{"formula": "NbSiC2", "sg": "P3m1", "case": "+2% biaxial strain in the (0001) plane", "xc": "DFT (PBEsol)", "calculated band gap [eV]": 0.00}
{"formula": "B2AsSb", "sg": "P-4m2", "xc": "MACE-MPA-0+D3(BJ) (machine-learned potential)", "min. optical phonon freq. at Γ (imag. as negative) [1/cm]": 128.9}
{"formula": "CrPS4", "case": "freestanding sheet, +0.5% biaxial strain in its plane", "xc": "DFT (PBE)", "E_vac − E_CBM [eV]": 5.04}
{"formula": "GeS", "case": "freestanding sheet", "xc": "WC", "ionization energy [eV]": 4.71}
{"formula": "Al3GaIn2N3As3", "sg": "Cm", "xc": "r2SCAN meta-GGA", "N-site bond length averaged over the 4 nearest neighbours [Å]": 2.141}
{"formula": "SnZrHfO6", "sg": "P3m1", "xc": "DFT (PBE)", "unit-cell parameter a [Å]": 3.576, "c [Å]": 9.069, "D_calc [g/cm^3]": 8.010, "average nearest-neighbor distance [Å]": 2.201, "shortest Zr nearest-neighbour distance [Å]": 2.203, "distance from zirconium to the furthest atom in its first coordination sphere [Å]": 2.292}
{"formula": "SnCdMgO3", "sg": "P4mm", "xc": "HSEsol", "calculated Eg (direct) [eV]": 1.677}
{"formula": "trigonal Bi2Pt", "sg": "P31m", "xc": "r²SCAN+rVV10", "electronic density of states near the Fermi level (within about 0.4 eV) [states/eV per atom]": 0.386}
{"formula": "Al2GaP3", "sg": "Imm2", "xc": "vdW-DF2", "E_f [eV atom⁻¹]": -0.74}
{"formula": "In3La", "sg": "Pm-3m", "xc": "DFT-LDA", "calculated band gap [eV]": 0.00, "experiment": "band gap 0 eV (a metal, no gap)"}
{"formula": "CoAl3", "sg": "Pm-3m", "xc": "SevenNet-l3i5 (machine-learned potential)", "atomic volume [Å^3/atom]": 13.6}
{"formula": "AlRu2Mo", "sg": "Fm-3m", "xc": "SevenNet-l3i5 (machine-learned potential)", "remark": "without LO-TO splitting", "ω_max(Γ) [1/cm]": 285}
{"formula": "HgZnSeTe", "sg": "Pmm2", "xc": "DFT-LDA", "atomic volume [Å^3/atom]": 27.6}
{"formula": "PbSi3C2Ge2", "sg": "Amm2", "xc": "DFT (PBEsol)", "electronic density of states near the Fermi level (within about 0.2 eV) [states/eV per atom]": 0.248}
{"formula": "Ga2CoZr6", "sg": "P-62m", "xc": "revPBE", "electronic density of states near the Fermi level (within about 0.2 eV) [states/eV per atom]": 1.183}
{"formula": "AlGa3", "sg": "P4/mmm", "xc": "DFT (PBEsol)", "atomic volume [Å^3/atom]": 17.4}